First-principles data

Q: What does HSE06@PBE give for Ag2ClBr [Amm2]?
A: The calculated smallest valence-to-conduction band gap at the same k-point is 2.744 eV.

Q: What does DFT (PBE) give for orthorhombic In₂AlAs₂Sb [Imm2, #44] (+2.4% axial strain along [001] at fixed cross-section)?
A: The calculated band-gap energy is 0.00 eV.

Q: What does DFT (r2SCAN) give for ScTaO4 [Cmc21]?
A: The calculated smallest valence-to-conduction band gap at the same k-point is 3.903 eV.

Q: What does DFT (PBE) give for D022 tantalum trialuminide (ε_[001] = +2%, uniaxial)?
A: The electronic DOS in a window of about ±0.2 eV centered on the Fermi energy is 0.174 states/eV per atom, the average band velocity magnitude at EF is 3.524 10⁵ m/s, the energy relative to the unstrained structure is 4.942 meV per atom and the applied uniaxial stress (σ > 0 for tension) is 4.974 GPa.

Task: estimate the DFT (LDA) result for cubic Ni₂CuAg [F4̄3m, #216].
Answer: cell volume per atom 11.8 Å³ per atom

Task: estimate the DFT (PBEsol) result for a 2D sheet of GeSe (germanium(II) selenide).
Answer: wavenumber of the lowest-lying optical phonon at the Brillouin zone centre (negative if imaginary) 70.82 1/cm

Q: What does rev-vdW-DF2 give for trigonal ZrSSe [P3m1, #156] (at the lattice parameters of SnSSe)?
A: The C33 is 34.98 GPa and the C44 is 11.43 GPa.

Q: What does DFT (r2SCAN) give for orthorhombic ZrCoSi₄ [Amm2, #38] (at the lattice parameters of ZrPtSi₄)?
A: The calculated band-gap energy is 0.00 eV.

Q: What does DFT (PBEsol) give for trigonal Cs₂AuMnCl₆ [P3̄m1, #164] (pressurized to 6 GPa)?
A: The electronic DOS in a window of about ±0.2 eV centered on the Fermi energy is 0.356 states/eV per atom, the spin polarisation near the Fermi level is 66.36 % and the largest on-site spin moment is 4.084 μ_B.

Task: estimate the DFT (PBE) result for MgS [P3m1] (+2% biaxial strain in the (0001) plane, other dimensions held).
Answer: ε(0) 7.1
Experimentally, unstrained MgS (rock salt, Fm-3m) has a static permittivity of 11.

Q: What does HSE06@PBE give for a sheet of InS (+1.5% uniaxial strain in its plane, at right angles to a shortest lattice vector, other dimensions held)?
A: The calculated smallest valence-to-conduction band gap at the same k-point is 2.349 eV.

Q: What does DFT (PBEsol) give for tetragonal Ti₂Nb₂VN₅ [I4mm, #107] (-1% (100) biaxial strain)?
A: The unit cell dimension c is 21.14 angstrom, the calculated density is 6.974 g/cm³, the mean distance to the closest neighbouring atom is 2.074 angstrom, the shortest Nb–X distance (X in the first shell) is 2.066 angstrom, the longest Nb bond length in the first coordination shell is 2.186 angstrom and the perpendicular strain ε⊥ along the (100) normal is 0.864 %.

Q: What does DFT (PBE) give for orthorhombic Al₃BN₄ [Cmc2₁, #36] (remark: without LO-TO splitting)?
A: The ω_max(Γ) is 842 1/cm.

Task: estimate the BLYP result for FeCo2Ni [I4/mmm].
Answer: calculated band-gap energy 0.00 eV

Task: estimate the PBE+U result for tetragonal NaBiTi₂O₆ (BNT) [P4mm, #99] (remark: doubtful).
Answer: hole eff. mass (directional harmonic avg.) 1.553 m0

Q: What does DFT (PBEsol) give for Na3YBr6 [Fm-3m]?
A: The E_form is -1.68 eV atom⁻¹.

Task: estimate the AM05 result for a sheet of CuC2N2S2.
Answer: calculated band-gap energy 0.00 eV

Task: estimate the DFT (PBE) result for YCoGa5 [P4/mmm] (+4.5% biaxial strain in the (001) plane).
Answer: cell volume per atom 18.6 Å³ per atom

Task: estimate the DFT (LDA) result for tetragonal ordered Ba₀.₅Ca₀.₅PbO₃ [P4/mmm, #123].
Answer: calculated density 7.794 g/cm³, mean distance to the closest neighbouring atom 2.252 angstrom, cell parameter a 4.186 angstrom, unit cell dimension c 8.361 angstrom and mean Pb-site bond distance (CN = 6) 2.093 angstrom

Q: What does DFT (PBEsol) give for monoclinic HfGeSiN₄ [Cm, #8]?
A: The hole eff. mass (directional harmonic avg.) is 0.663 m0.

Task: estimate the DFT (PBEsol) result for wolframite-type magnesium wolframate [P2/c, #13] (+1.6% (100) biaxial strain).
Answer: cell volume per atom 11.1 Å³ per atom
Experiment gives unstrained MgWO4 (P2/c) a volume of 11.00 Å³/atom (diffraction).

Task: estimate the BLYP result for rhombohedral LaBiGa₂O₆ [R3, #146].
Answer: C13 43.56 GPa, C33 146.2 GPa, C44 46.57 GPa, Poisson's ratio (Voigt–Reuss–Hill average) 0.276, polycrystalline P-wave velocity 4.861 km s⁻¹ and speed of sound (shear waves, polycrystal) 2.705 km s⁻¹

Task: estimate the rVV10 result for YCl [P-3m1].
Answer: cell volume per atom 27.8 Å³ per atom

Task: estimate the DFT (PBEsol) result for orthorhombic In₂NP [Pmc2₁, #26] (ε_[100] = -1%, uniaxial) (remark: without LO-TO splitting).
Answer: ω_max(Γ) 513 1/cm